Calculated properties

With optB86b-vdW, we obtain for Re4Si7 [Cm] an average volume per atom of 14 Å3/atom.

With MS2, we obtain for SrB6 [Pm-3m] an average volume per atom of 10 Å3/atom.

With LAK, we obtain for Cu2CdSiS4 [Pmn21] an average volume per atom of 20 Å3/atom. Experiment gives it a volume of 19.24 Å³/atom (diffraction).

Calculations on baghdadite (Ca₃O₉Si₂Zr) with r2SCAN+D3 yield an average volume per atom of 13 Å3/atom. In experiments on it, the volume is 13.05 Å³/atom (diffraction).

With r2SCAN+rVV10, we obtain for Dy₄GaS₉Sb [#41] an average volume per atom of 22 Å3/atom. Experimentally, it has a volume of 21.73 Å³/atom (293 K, diffraction).

Calculations on PtPb [P63/mmc] with r2SCAN+D4 yield an average volume per atom of 22 Å3/atom. In experiments on it, the volume is 21.49 Å³/atom (diffraction).

With revPBE+D3, we obtain for dimorphite (As₄S₃) an average volume per atom of 23 Å3/atom. In experiments on As4S3 (Pnma), the volume is 26.28 Å³/atom (diffraction).

With r2SCAN-L, we obtain for cadmium thiogallate (CdGa₂S₄) an average volume per atom of 23 Å3/atom. In the lab, it shows a volume of 22.37 Å³/atom (diffraction).